{"formula": "ordered In₀.₅Al₀.₅N", "sg": "Pmc2₁, No. 26", "xc": "DFT (PBEsol)", "bulk elastic modulus [GPa]": 166}
{"formula": "Cu₁₂NiPt", "sg": "P-1, No. 2", "xc": "r2SCAN meta-GGA", "calculated band gap [eV]": 0.00}
{"formula": "Cu₄NbPt", "sg": "F-43m, No. 216", "case": "(001) in-plane biaxial strain of +3.6%", "xc": "DFT (PBEsol)", "cell volume per atom [Å^3/atom]": 13.3}
{"formula": "Ag₂BiIn₄SbSe₄", "sg": "C222, No. 21", "xc": "PBE0", "calculated band gap [eV]": 0.50}
{"formula": "Ca₃Pt₄Y", "sg": "I4/mmm, No. 139", "case": "+0.75% strain applied along the [001] axis", "xc": "r2SCAN meta-GGA", "avg. transverse strain εT [%]": -0.225}
{"formula": "C19H14F6N2", "sg": "P-1", "case": "at 1.5 GPa", "xc": "DFT-LDA", "harmonic average of the effective mass of holes over crystal directions [m_0]": 2.837}
{"formula": "CSi", "sg": "P3m1, No. 156", "case": "(11-20) in-plane biaxial strain of -2%", "xc": "DFT (PBEsol)", "cell volume per atom [Å^3/atom]": 10.0, "expt.": "unstrained CSi (R3m): volume 10.33 Å³/atom (diffraction)"}
{"formula": "BiO₆SbSr₂", "sg": "R-3, No. 148", "case": "under 4 GPa pressure", "xc": "r2SCAN meta-GGA", "CBM effective mass [m_0]": 0.48}
{"formula": "InIrRh₆", "sg": "P4/mmm, No. 123", "xc": "HSE06 hybrid DFT", "density of states within about 0.2 eV of the Fermi energy [states/eV per atom]": 0.578}
{"formula": "cubic Al₃Pu", "xc": "r2SCAN meta-GGA", "cell volume per atom [Å^3/atom]": 19.1}
{"formula": "Au₃Ni₆PdSn₂", "sg": "P-3m1, No. 164", "xc": "SevenNet-l3i5 (machine-learned potential)", "cell volume per atom [Å^3/atom]": 14.5}
{"formula": "Be2Zn2TeS3", "sg": "Cm", "xc": "DFT (PBEsol)", "cell volume per atom [Å^3/atom]": 18.7}
{"formula": "GeHfNi", "sg": "P4/nmm, No. 129", "xc": "DFT (PBEsol)", "density of states within about 0.2 eV of the Fermi energy [states/eV per atom]": 0.454}
{"formula": "Ag₂Au₂Ga", "sg": "P4/mbm, No. 127", "xc": "AM05", "density of states within about 0.2 eV of the Fermi energy [states/eV per atom]": 0.325}
{"formula": "AsPSb₂Si₂Zn₂", "sg": "P1, No. 1", "case": "P1-ordered, unlike-pair fraction 50%", "xc": "r2SCAN meta-GGA", "calculated band gap [eV]": 0.55}
{"formula": "O₁₂WY₆", "sg": "R-3, No. 148", "case": "-1% strain applied along the [0001] axis", "xc": "HSE12s", "calculated band gap [eV]": 4.78}
{"formula": "TaMoCo5Ni", "sg": "P4/mmm", "xc": "DFT-LDA", "density of states within about 0.2 eV of the Fermi energy [states/eV per atom]": 0.918, "highest spin moment of any atom [μ_B]": 0.000}
{"formula": "MoN₄Ti₃", "sg": "R-3m, No. 166", "xc": "DFT (PBEsol)", "cell volume per atom [Å^3/atom]": 9.4}
{"formula": "alpha-BiO₄Ta", "xc": "MACE-MPA-0 (machine-learned potential)", "cell volume per atom [Å^3/atom]": 14.5, "expt.": "volume 13.72 Å³/atom (diffraction)"}
{"formula": "alpha-Bi₂O₃", "case": "+2% strain applied along the [100] axis", "xc": "DFT (PBEsol)", "cell volume per atom [Å^3/atom]": 16.3, "expt.": "unstrained Bi2O3 (P21/c): volume 16.51 Å³/atom (diffraction)"}
{"formula": "SiGeO4", "sg": "P-3m1", "xc": "DD-r²SCANH", "calculated smallest direct gap [eV]": 7.259}
{"formula": "Sr2ScRuO6", "sg": "P-1", "case": "on the lattice of Sr2LaRuO6", "xc": "HSE06 hybrid DFT", "strong-absorption onset (α = 10 μm⁻¹) [eV]": 3.358, "reflectivity R(λ = 589 nm) [%]": 17.96, "index of refraction at 589 nm": 2.471, "imaginary part of the refractive index at 589 nm": 0.000, "index of refraction at 193 nm": 2.409, "imaginary part of the refractive index at 193 nm": 1.004}
{"formula": "As₂S₃", "sg": "P-1, No. 2", "case": "(001) in-plane biaxial strain of -1%", "xc": "r²SCAN+D3(BJ)", "harmonic average of the effective mass of holes over crystal directions [m_0]": 1.318, "strain energy [meV/atom]": 1.049, "average in-plane stress (tensile positive) [GPa]": -0.636}
{"formula": "Lu₂NO", "sg": "R-3m, No. 166", "xc": "SevenNet-l3i5 (machine-learned potential)", "lowest optical phonon frequency at Γ (imaginary shown as negative) [1/cm]": 101.9}